DFT results

MnCoLi₂O₄ (I4̄m2); PBE+U; computed band gap: 0.00 eV
AgSc₂SiN₄ (P6̄m2), fixed Sc₂AgGeN₄ cell; DFT-PBEsol; computed band gap: 0.00 eV
SnCaO₂ (P4mm), fixed PbSnO₂ cell; SevenNet-l3i5+D3(BJ) (machine-learned potential); lowest optical phonon at the zone centre (negative if imaginary): 144.8 cm⁻¹
Fe₇Mn (Cmmm); WC (remark: doubtful: it includes the strain energy of another functional's geometry); energy of formation: 0.02 eV per atom
neodymium iridate pyrochlore; SevenNet-l3i5 (machine-learned potential); volume: 13.1 Å³ per atom
2H-silicon carbide (P6₃mc), [112̄0] axis strained uniaxially by -0.5%; SevenNet-l3i5 (machine-learned potential) (remark: without LO-TO splitting); top optical phonon: 789 cm⁻¹ [experiment: unstrained SiC (3-layer polytype, F-43m): highest zone-centre phonon = 795 cm⁻¹ (Raman)]
ReMoW₂S₈ (Pmm2); rev-vdW-DF2; density of states within about 0.4 eV of the Fermi level: 0.245 states/eV per atom
YAgSi (P-62m); DFT-PBEsol; elastic constant C33: 172.7 GPa; elastic constant C44: 77.37 GPa; Poisson's ratio (Hill average): 0.247; longitudinal speed of sound in a polycrystal: 5.330 km/s; transverse speed of sound in a polycrystal: 3.087 km/s; elastic Debye temperature: 380.4 K
AlIn₂N₃ (I4̄m2); DFT-PBE; computed band gap: 0.41 eV
Pb₇S₆Se (C2/m), [001] axis strained uniaxially by -1%; DFT (r2SCAN); longest distance from Pb to its first shell of neighbours: 3.054 Å; mean transverse strain: 0.345 %
Sr2HfZrO6 (I4/m); DFT-PBE (remark: doubtful); hole mass (harmonic mean over directions): 2.268 m_e
WSiC2 (P3m1); revPBE; density of states within about 0.2 eV of the Fermi level: 0.339 states/eV per atom
GeSi₉ (Imm2), [100]–[001] shear strain: +4.5%; DFT-PBEsol; energy relative to the unstrained cell: 9.438 meV/atom; shear stress: 3.289 GPa
half-Heusler lithium zinc phosphide; DFT-PBE; static permittivity: 16.1 [experiment: static permittivity = 9.6 (zincblende)]
ZrHfGe₂N₄ (Pmm2); DFT-PBE (remark: doubtful); density of states within about 0.2 eV of the Fermi level: 0.264 states/eV per atom
ZnCdO₂ (Cm), (001)-plane biaxial strain: -1%; DFT-PBE; volume: 14.5 Å³ per atom